With HISS, we obtain for the (11-20) surface of Cs3Rb2CuSb2 (R-3m) (12.5 Å film) a theoretical band gap of 0.9 eV.

With HSE12, we obtain for a 2D slab of InRhF6 (C2/m) (2-layer slab) a theoretical band gap of 4.7 eV.

With LDA, we obtain for the (010) surface of magnesium ditelluride (Pnnm) (17.6 Å thin film) a theoretical band gap of 0.5 eV.

Calculations on LaCoN3 (P-1) with PBEsol yield a theoretical band gap of 0.3 eV.

Calculations on Ti2Ge (I4/mcm) with WC yield a theoretical band gap of 0.0 eV.

Calculations on MgNbZn2 (P4/mmm) with PBEsol yield a theoretical band gap of 0.0 eV.

Calculations on the (001) surface of MgZrSn (P4/nmm) (7.8 Å thin film) with PBEsol yield a theoretical band gap of 0.0 eV.

Calculations on the (110) surface of Ca2Ag (Pnma) (3.5 Å film) with HSE06 yield a theoretical band gap of 0.0 eV.

Calculations on the (110) surface of PdAg2F5 (C2/c) (9.6 Å thin film) with BLYP yield a theoretical band gap of 0.2 eV.

Calculations on NaTaN2 (I-42d) with HSE12s yield a theoretical band gap of 3.9 eV.

With r²SCANh, we obtain for Cd4Hg2SeSTe4 (C222) a theoretical band gap of 0.8 eV.

With r2SCAN, we obtain for the (010) surface of Cd3Hg2S2Te3 (Cm) (4.4 Å film) a theoretical band gap of 2.0 eV.

With GW (G0W0@r²SCAN), we obtain for AuInTe2 (Pccm) a theoretical band gap of 1.4 eV.

With HSE06, we obtain for Y2Ir3Ga (P6_3/mmc) a theoretical band gap of 0.0 eV.

Calculations on the (101) surface of RuAl8 (I4/mmm) (14.2 Å thin film) with HSE06 yield a theoretical band gap of 0.0 eV.

With HISS+SOC, we obtain for a (001)-oriented film of ScNbGe (approximately 7 Å thick, indexed in the unit cell of the ordered structure) a theoretical band gap of 0.0 eV.

With HSE06, we obtain for the (010) surface of Sc7Co2S2 (Imm2) (20.3 Å thin film) a theoretical band gap of 0.0 eV.

With HSE06, we obtain for the (100) surface of La2ScGe2 (P4/mbm) (14.9 Å thin film) a theoretical band gap of 0.0 eV.

With LDA, we obtain for a sheet of VCl3 (P-31m) (2 layers) a theoretical band gap of 0.0 eV. Experimentally, VCl3 (R-3) has a band gap of 2.08 eV (film, 1 layer, 4.3 K, scanning tunnelling spectroscopy).

With HSE03, we obtain for the (010) surface of In2GaP2As (Cm) (8.2 Å thin film) a theoretical band gap of 1.7 eV.

With PBEsol, we obtain for B3N2P (I-4m2) a theoretical band gap of 1.1 eV.

Calculations on the (100) surface of BaGa3Al (I4mm) (9.1 Å thin film) with HSE06 yield a theoretical band gap of 0.0 eV.

With HISS, we obtain for the (10-10) surface of Na3Ba3PBi2 (P-62m) (14.5 Å thin film) a theoretical band gap of 0.9 eV.

Calculations on ordered Ta2W0.5Mo0.5 (P4/mmm) with PBEsol+DMFT yield a theoretical band gap of 0.0 eV.